Computed values

Q: What does AM05 give for CoNi7 (Fm-3m) (remark: doubtful: it includes the strain energy of another functional's geometry)?
A: The E_form is 0.01 eV atom⁻¹.

Task: estimate the rigid-ion Morse (force field) result for SrCaO2 (P4/nmm) (2:2 superlattice).
Answer: compression modulus 92 GPa

Task: estimate the AM05 result for ZrRhAl2 (Cmcm).
Answer: E_form -0.76 eV atom⁻¹

Q: What does WC give for PbTe3 (P4/mmm) (remark: doubtful)?
A: The DOS near E_F (about ±0.2 eV) is 0.454 states/eV per atom and the mean Fermi speed is 10.07 10⁵ m/s.

Q: What does hybrid DFT (HSE06) give for RbAuS (Cmcm)?
A: The average volume per atom is 31.6 Å³/atom.
Experiment gives it a volume of 29.63 Å³/atom (diffraction).

Q: What does hybrid DFT (HSE06) give for GdVO4 (P2/c) (on the lattice of GdTaO4)?
A: The calculated energy band gap is 3.63 eV.

Q: What does DFT-PBEsol give for L10 AuCu (P4/mmm) (+2% [100] uniaxial strain, lateral dimensions fixed) (remark: without LO-TO splitting)?
A: The maximum zone-center phonon frequency (no LO-TO splitting) is 192 cm-1.

Q: What does r²SCAN+rVV10 give for Hf3PtS3Se5 (P3m1) (+1% biaxial strain in the (0001) plane)?
A: The strain-induced change in total energy is 2.407 meV atom⁻¹ and the average in-plane stress (tensile positive) is 1.642 GPa.

Task: estimate the DFT-PBEsol result for SrCu2O4 (Pmna) (remark: doubtful).
Answer: average high-frequency dielectric constant 7.178, orientation-averaged phonon thermal conductivity at 300 K 8.412 W m-1 K-1, direction-averaged lattice contribution to the thermal conductivity at 300 K with every element isotopically pure 8.464 W m-1 K-1 and static refractive index n(0) averaged over directions 2.679

Task: estimate the rVV10 result for HfZrPtS6 (P3m1).
Answer: elastic stiffness c13 15.30 GPa, elastic stiffness c33 41.69 GPa, elastic stiffness c44 12.93 GPa and ν_VRH 0.236

Task: estimate the hybrid DFT (HSE06) result for WTiSi2 (Imm2).
Answer: E_form -0.31 eV atom⁻¹

Q: What does DFT (r2SCAN) give for w-AlN ((10-10) biaxial strain, ε = -2.4%)?
A: The average volume per atom is 10.0 Å³/atom.
In the lab, unstrained AlN (P63mc) shows a volume of 10.43 Å³/atom (diffraction).